With r2SCAN, we obtain for HfO2 (space group P42/nmc) a mean electronic dielectric constant ε_∞ of 4.729, an orientationally averaged refractive index in the long-wavelength limit of 2.175 and a birefringence Δn (n_e − n_o) of -0.109. As measured, HfO2 (phase not stated) has an electronic permittivity of 4 (refractive index squared) and a refractive index of 2.122 (at 589 nm). Calculations on O2PbSr (space group Pma2, No. 28) with PBEsol (remark: doubtful) yield a mean electronic dielectric constant ε_∞ of 6.698 and an orientationally averaged refractive index in the long-wavelength limit of 2.588. With PBEsol, we obtain for AsBr3Ca3 (space group Pm-3m, No. 221) (on the lattice of Ca3AsCl3) (remark: doubtful) a mean electronic dielectric constant ε_∞ of 5.735 and an orientationally averaged refractive index in the long-wavelength limit of 2.395. Calculations on ordered Hf0.25Ti0.75O2 (space group P-4m2, No. 115) with PBE yield a mean electronic dielectric constant ε_∞ of 5.988, an orientationally averaged refractive index in the long-wavelength limit of 2.447 and a birefringence Δn (n_e − n_o) of -0.138. Calculations on Cl8I3Sb (space group P-1, No. 2) (+1% uniaxial strain along [100], other dimensions held) with PBE+D3(BJ) (remark: doubtful) yield a mean electronic dielectric constant ε_∞ of 4.480 and an orientationally averaged refractive index in the long-wavelength limit of 2.117. Calculations on BaCuFTe (space group P4/nmm, No. 129) with LDA (remark: doubtful) yield a mean electronic dielectric constant ε_∞ of 7.439 and an orientationally averaged refractive index in the long-wavelength limit of 2.728. Calculations on anatase-type O2Zr (-0.75% uniaxial strain along [001]) with PBE yield a mean electronic dielectric constant ε_∞ of 4.420, an orientationally averaged refractive index in the long-wavelength limit of 2.102 and a birefringence Δn (n_e − n_o) of -0.048. As measured, unstrained O2Zr (baddeleyite, P21/c) has a size of the birefringence of 0.07 (greatest minus least index). As measured, unstrained O2Zr (cubic, Fm-3m) has a refractive index of 2.1107 (at 1529.58 nm, 298 K, yttria-stabilised cubic zirconia). As measured, unstrained O2Zr (phase not stated) has an electronic permittivity of 4.8 (refractive index squared). Calculations on As2HgO6 (space group P-31m, No. 162) (+2.25% biaxial strain in the (0001) plane) with PBEsol (remark: doubtful) yield a mean electronic dielectric constant ε_∞ of 5.399 and an orientationally averaged refractive index in the long-wavelength limit of 2.324. With PBE+D3(BJ), we obtain for 2H-Se2W (+3.6% biaxial strain in the (0001) plane) (remark: doubtful) a mean electronic dielectric constant ε_∞ of 13.59 and an orientationally averaged refractive index in the long-wavelength limit of 3.686. When unstrained Se2W (P63/mmc) is measured, the refractive index is 4.5. With PBE, we obtain for Cd2MgSTe2 (space group Imm2, No. 44) (+2% biaxial strain in the (100) plane) (remark: doubtful) a mean electronic dielectric constant ε_∞ of 7.322 and an orientationally averaged refractive index in the long-wavelength limit of 2.706. With PBE+D3, we obtain for tetragonal BiIO a mean electronic dielectric constant ε_∞ of 7.990 and an orientationally averaged refractive index in the long-wavelength limit of 2.827. With PBE, we obtain for ordered Sn0.75Si0.25O2 (space group R-3, No. 148) (remark: doubtful) a mean electronic dielectric constant ε_∞ of 5.541 and an orientationally averaged refractive index in the long-wavelength limit of 2.354. Calculations on rock-salt PbTe with LDA (remark: doubtful) yield a mean electronic dielectric constant ε_∞ of 33.16 and an orientationally averaged refractive index in the long-wavelength limit of 5.759. Experiment gives it an electronic permittivity of 32.8 and a refractive index of 5.73 (long-wavelength limit, n infinity). With PBE, we obtain for KNaNbO6Sb (space group F-43m, No. 216) (+1.5% biaxial strain in the (110) plane) a mean electronic dielectric constant ε_∞ of 4.853 and an orientationally averaged refractive index in the long-wavelength limit of 2.203. With PBE, we obtain for zinc-blende CdS (space group F-43m) (+3% biaxial strain in the (001) plane) (remark: doubtful) a mean electronic dielectric constant ε_∞ of 6.332 and an orientationally averaged refractive index in the long-wavelength limit of 2.516. Experimentally, unstrained CdS (hawleyite, F-43m) has a refractive index of 2.5 (at 589 nm). Experimentally, unstrained CdS (zincblende, F-43m) has an electronic permittivity of 5.27. With RPBE+D4, we obtain for zinc-blende AlSb a mean electronic dielectric constant ε_∞ of 11.22, an orientationally averaged refractive index in the long-wavelength limit of 3.349 and a birefringence Δn (n_e − n_o) of 0.000. Experimentally, it has an electronic permittivity of 10.24 (cubic) and a refractive index of 3.4 (approximate).